tetragonal RuPtNi2Al4 (space group P4mm, No. 99), (110)-oriented surface, 6.4-Å-thick slab by HSE -> calculated band gap E_g 0.00 eV
monoclinic Rb2TiBr4I2 (space group C2/m, No. 12) by r²SCAN -> atomic volume 36.1 Å^3/atom
tetragonal Fe2PtNi (space group I-4m2, No. 119) by HSEsol -> density of states N(E) averaged over approximately E_F ± 0.2 eV 0.424 states/eV per atom, spin polarization near the Fermi level -56.35 %, maximum site-projected spin moment 3.410 μB
TiAu2Al (space group P4/mmm), (110) surface, 6.5 Å film by PET-OMat-S (machine-learned potential) -> surface energy σ 1.07 J/m²
zincblende BAs by MACE-MPA-0 (machine-learned potential) -> atomic volume 13.9 Å^3/atom [experimental value: volume 13.63 Å³/atom (diffraction)]
tetragonal MgLaY (space group I4mm, No. 107) by GGA-PBEsol -> density of states N(E) averaged over approximately E_F ± 0.4 eV 1.168 states/eV per atom
orthorhombic YbPdZn (space group Pnma, No. 62), (001)-oriented surface, 15.6-Å-thick slab by r²SCAN -> WF 2.85 eV
orthorhombic HfAs (space group Cmcm, No. 63), (010)-oriented surface, 9.7-Å-thick slab by HSE12s (remark: doubtful: it includes the strain energy of another functional's geometry) -> surface energy σ 1.22 J/m²
GeO (space group Pca21), sheet, 2 layers by GGA-PBEsol -> IP 5.27 eV
tetragonal Au2AgAlTe4 (space group I-42m, No. 121), neutral tellurium vacancy, simulation box of 32 atoms by HSE -> density of states N(E) averaged over approximately E_F ± 0.4 eV 0.390 states/eV per atom
monoclinic Pb4SnS4Se (space group Cm, No. 8), neutral sulfur vacancy (site 1 of 4), 30-atom host supercell, chemical potentials taken from the elemental phases by GGA-PBEsol -> E_form 2.10 eV
monoclinic Ag2Sn3Se8 (space group C2/m, No. 12) by PET-MAD-S 1.6 (machine-learned potential) -> atomic volume 26.4 Å^3/atom